First-principles data

In the lab, ZnS (P63mc) at ambient pressure shows a volume of 19.81 Å³/atom (diffraction). According to Stillinger-Weber (force field), hexagonal zinc sulfide (at 6 GPa) has an atomic volume of 18.8 A^3/atom. According to GGA-PBEsol, AgNi2InSb [P3m1] has an atomic volume of 16.7 A^3/atom. At the LDA level, Ta3VPt4 [I4/mmm] shows a density of states N(E) averaged over approximately E_F ± 0.4 eV of 0.687 states/eV per atom. According to HSE06, CdTaN2 [I41/amd] has a computed band gap E_g of 0.00 eV.